Computed values

At the vdW-DF-C09 level, 2H-WS$_2$ (P6$_3$/mmc, #194) shows a volume per atom of 17 Å³ per atom. In experiments on it, the volume is 17.68 Å³/atom (diffraction).

At the DFT-PBEsol level, the iron cobalt nickel boride Fe$_2$CoNi$_3$B$_6$ (Amm2, #38) (ε$_{biax}$ = -2.25% in the (010) plane) shows a unit-cell parameter a of 2.930 Å, a cell length b of 8.791 Å, a lattice parameter c of 7.099 Å, a mass per unit volume of 7.476 g/cm³, an average distance from each atom to its closest neighbor of 1.905 Å and a shortest Co–X distance (X in the first shell) of 2.034 Å.

At the SevenNet-0 (machine-learned potential) level, TiSiC$_2$ (P$\bar{4}$m2, #115) (remark: without LO-TO splitting) shows a highest phonon wavenumber at q = 0 (without LO–TO splitting) of 675 cm-1.

According to DFT-PBEsol, the Ru-Cu-Al compound Ru$_2$CuAl (Pmn2$_1$, #31) has a longest Cu bond length in the first coordination shell of 2.691 Å.

According to DFT-PBEsol, SnSiGe$_2$ (I$\bar{4}$2d, #122) (under biaxial strain of -3% in the (001) plane, other dimensions fixed) (remark: without LO-TO splitting) has a highest phonon wavenumber at q = 0 (without LO–TO splitting) of 426 cm-1.

At the PBE+D3(BJ) level, the indium telluride InTe (P6$_3$/mmc, #194) (P = 2 GPa) shows a volume per atom of 33 Å³ per atom. Measurements on InTe (Fm-3m) at ambient pressure find a volume of 29.22 Å³/atom (diffraction).

According to r2SCAN+D3(BJ)-ATM, ZrSn3S8 (R-3m) (+1.6% uniaxial strain along [0001]) has a computed min. direct gap of 1.010 eV.

According to DFT-PBEsol, the aluminum oxide Al$_2$O$_3$ (Ia$\bar{3}$, #206) (in the unit cell of Mn$_2$O$_3$) has an average distance from each atom to its closest neighbor of 1.956 Å and an Al-site bond length averaged over the 6 nearest neighbours of 2.019 Å.